Calculated properties

Calculations on W2NiAl3 (R-3m) with r²SCAN yield a lowest zone-center optical phonon frequency (negative if imaginary) of 119.9 cm-1. With GGA-PBEsol, we obtain for MgInGa4S8 (F-43m, no. 216) a lowest zone-center optical phonon frequency (negative if imaginary) of 66.10 cm-1. With GGA-PBEsol, we obtain for ScZnAlO4 (R3m, no. 160) (-3.6% uniaxial strain parallel to [0001]) a lowest zone-center optical phonon frequency (negative if imaginary) of 109.9 cm-1, an average κ_L at room temperature of 13.13 W m-1 K-1, a phonon thermal conductivity perpendicular to the c-axis at room temperature of 15.86 W m-1 K-1, a c-axis lattice thermal conductivity at room temperature of 7.675 W m-1 K-1 and a mean phonon thermal conductivity κ_ph at room temperature, excluding phonon-isotope scattering of 13.33 W m-1 K-1. With MACE-MPA-0 (machine-learned potential), we obtain for Sr2SnTe3Se (Ama2) a lowest zone-center optical phonon frequency (negative if imaginary) of 16.30 cm-1. Calculations on ScHf3Nb2 (P-62m, no. 189) with MACE-MPA-0 (machine-learned potential) yield a lowest zone-center optical phonon frequency (negative if imaginary) of 34.41 cm-1. Calculations on Na2RuZnC6N6 (Fm-3m, no. 225) with MACE-MPA-0 (machine-learned potential) yield a lowest zone-center optical phonon frequency (negative if imaginary) of -76.15 cm-1. Calculations on Mg2Ge (P4/nmm, no. 129) with PET-OMAD-S (machine-learned potential) yield a lowest zone-center optical phonon frequency (negative if imaginary) of 96.21 cm-1. Calculations on SrYPtGa (Amm2, no. 38) with GGA-PBEsol yield a lowest zone-center optical phonon frequency (negative if imaginary) of 78.83 cm-1, an electron-phonon coupling strength λ of 0.488 and an electron MFP at room temperature of 3.364 nm. With HISS+SOC, we obtain for TiNbWAl (P4mm, no. 99) a lowest zone-center optical phonon frequency (negative if imaginary) of 152.8 cm-1. Calculations on Heusler TiCu2Al ((001)-plane biaxial strain: +1.6%, cell clamped out of plane) with EAM (force field) yield a lowest zone-center optical phonon frequency (negative if imaginary) of 142.9 cm-1. With HSE, we obtain for MnNiIrPt (Pmmm, no. 47) (in the VNiIrPt lattice) (remark: doubtful) a lowest zone-center optical phonon frequency (negative if imaginary) of 125.3 cm-1. Calculations on CdIr2Ge2 (I4/mmm, no. 139) with GGA-PBEsol yield a lowest zone-center optical phonon frequency (negative if imaginary) of 45.54 cm-1. With PET-MAD-S 1.6 (machine-learned potential), we obtain for Ca3In2Ge (Cmmm, no. 65) a lowest zone-center optical phonon frequency (negative if imaginary) of 51.84 cm-1. Calculations on SrPdAl3 (I4mm, no. 107) (shear strain of +3.38% between the [001] and [110] directions) with PET-OMat-S (machine-learned potential) yield a lowest zone-center optical phonon frequency (negative if imaginary) of 100.9 cm-1. With HISS, we obtain for MoIn4 (Im-3m, no. 229) a lowest zone-center optical phonon frequency (negative if imaginary) of 39.98 cm-1. With HSE06+D3, we obtain for Na2TeI6 (P-31m, no. 162) (in the Ag2TeI6 lattice) a lowest zone-center optical phonon frequency (negative if imaginary) of 20.82 cm-1. With r²SCAN, we obtain for W5Mo4 (I4/mmm) (-3% biaxial strain in the (100) plane, other dimensions held) a lowest zone-center optical phonon frequency (negative if imaginary) of 131.5 cm-1. With r²SCAN, we obtain for rutile GeO2 (P4_2/mnm, no. 136) (-1.5% isotropic strain within the (110) plane) a lowest zone-center optical phonon frequency (negative if imaginary) of 151.0 cm-1, a mean high-frequency relative permittivity of 3.904 and a n_∞ (orientational average) of 1.976. When unstrained GeO2 (P42/mnm) is measured, the electronic permittivity is 4.4 (along c). When unstrained GeO2 (tetragonal, rutile, P42/mnm) is measured, the refractive index is 2.05. Calculations on ordered Cd0.4Mg0.6S0.4Te0.6 (R3m, no. 160) with r²SCAN yield a lowest zone-center optical phonon frequency (negative if imaginary) of 24.13 cm-1. Calculations on KCd2BO3BrCl (R3, no. 146) (in the RbCd2BO3BrCl lattice) with MACE-MPA-0 (machine-learned potential) yield a lowest zone-center optical phonon frequency (negative if imaginary) of 19.09 cm-1. Calculations on MoP (P-6m2, no. 187) with PET-OMat-S (machine-learned potential) yield a lowest zone-center optical phonon frequency (negative if imaginary) of 371.1 cm-1. Calculations on TaPd (P4/nmm, no. 129) with PET-OMat-S (machine-learned potential) yield a lowest zone-center optical phonon frequency (negative if imaginary) of 123.5 cm-1. Calculations on SrCaAuSb (F-43m, no. 216) with N12-SX yield a lowest zone-center optical phonon frequency (negative if imaginary) of 50.04 cm-1. Calculations on Cd4Hg3S6Se (R3m, no. 160) (at a pressure of 1 GPa) with GGA-PBEsol yield a lowest zone-center optical phonon frequency (negative if imaginary) of 15.50 cm-1.